{"compound": "AcBeGe", "space_group": "P63/mmc", "system": "(10-12) surface", "method": "r²SCAN+rVV10", "E_surf [J m⁻²]": 1.17}
{"compound": "NaZnAs", "space_group": "F-43m", "method": "hybrid DFT (HSE06)", "calculated Eg [eV]": 0.77}
{"compound": "Sc3Si2", "space_group": "P4/mbm", "method": "DFT-PBE", "net magnetic moment μ [μ_B/atom]": 0.00}
{"compound": "BaPtIn", "space_group": "P4/nmm", "method": "DFT (r2SCAN)", "E_form [eV atom⁻¹]": -0.76}
{"compound": "YPd2Sn", "space_group": "Fm-3m", "experiment": "volume 18.96 Å³/atom (diffraction)", "method": "DFT (r2SCAN)", "volume [Å^3/atom]": 19.2}
{"compound": "Gd5Ru2P5", "space_group": "I4/mmm", "method": "DFT (r2SCAN)", "remark": "the magnetic order is undecided", "net magnetic moment μ [μ_B/atom]": 3.00}
{"compound": "La2MoO6", "space_group": "I-42m", "method": "r²SCAN+U", "crystallographic density Dx [g cm⁻³]": 5.23, "formation energy with respect to competing phases [meV/atom]": 85}
{"compound": "Cd2Ta2O7", "space_group": "Fd-3m", "method": "DFT (r2SCAN)", "crystallographic density Dx [g cm⁻³]": 8.27, "formation energy with respect to competing phases [meV/atom]": -24, "cohesive energy per atom [eV atom⁻¹]": 5.95}
{"compound": "hydrogen dissolved in Mo alloyed with 20 ppm Zr at 265 °C", "method": "VASP (PBEsol)", "migration energy Em [eV]": 0.112, "trap binding energy Eb [eV]": 0.182, "log10 of the effective diffusion coefficient in m² s⁻¹": -8.117}
{"compound": "BiSCl", "space_group": "Pnma", "experiment": "band gap 1.89 eV (SbSI type)", "method": "DD-r²SCANH with spin-orbit coupling", "calculated Eg [eV]": 2.08}
{"compound": "NiPd2As2", "space_group": "Ibam", "system": "(0 1 0) facet", "method": "RPBE", "E_ads(Cl) from RPBE [eV]": -0.07}
{"compound": "CuAlSnTe4", "space_group": "I-4", "method": "r²SCAN+rVV10", "crystallographic density Dx [g cm⁻³]": 5.51, "formation energy with respect to competing phases [meV/atom]": 9, "cohesive energy per atom [eV atom⁻¹]": 3.35}
{"compound": "ZrNbSe4", "space_group": "P2/m", "method": "optB86b-vdW", "net magnetic moment μ [μ_B/atom]": 0.00}
{"compound": "CoAs", "space_group": "P63/mmc", "experiment": "CoAs (Pnma): density 8.22 g/cm³ (300 K)", "method": "DFT (r2SCAN)", "crystallographic density Dx [g cm⁻³]": 8.27, "formation energy with respect to competing phases [meV/atom]": 45, "cohesive energy per atom [eV atom⁻¹]": 3.96, "total DOS at the Fermi energy [per eV per atom]": 0.57}
{"compound": "C49 ZrSi2", "system": "(0 1 0) facet", "method": "RPBE", "E_ads(H) from RPBE [eV]": -0.18, "E_ads(N) from RPBE [eV]": -0.53, "ΔE_H* − ΔE_N* (RPBE) [eV]": 0.35}
{"compound": "Al3GaAs4 (0.6 µm, 1e15 cm⁻³ doping)", "method": "PBE bands matched to HSE06, with golden-rule ionisation and PBE phonon scattering in an energy-diffusion equation", "field at which a hole creates 10⁴ electron–hole pairs per centimetre travelled [MV/cm]": 0.469}
{"compound": "Na4O(SO4)", "space_group": "I-4", "method": "DFT (r2SCAN)", "volume [Å^3/atom]": 14.5}
{"compound": "LaAuO2", "space_group": "R-3m", "method": "DFT (r2SCAN)", "formation energy with respect to competing phases [meV/atom]": 62}
{"compound": "CaAl2O4", "space_group": "P2_1/m", "method": "DD-r²SCANH", "DD-r2SCANH minimum direct gap minus fundamental gap [eV]": 0.02}
{"compound": "TaCoNi2", "space_group": "Ama2", "method": "DFT (r2SCAN)", "net magnetic moment μ [μ_B/atom]": 0.00}
{"compound": "F–Si(CH2)–O–Si–CH3 dimers at +2% strain", "method": "DFT-PBE", "strain and crowding energy E_strain+crowding [eV per dimer]": 0.96}
{"compound": "ilmenite-type NaMgCl3", "method": "DD-RSH-CAM", "calculated Eg [eV]": 9.10}
{"compound": "CsNiRu2As3", "space_group": "Immm", "method": "hybrid DFT (HSE06)", "calculated Eg [eV]": 0.00}
{"compound": "NaLa", "space_group": "P-3m1", "method": "DFT (r2SCAN)", "volume [Å^3/atom]": 37.3}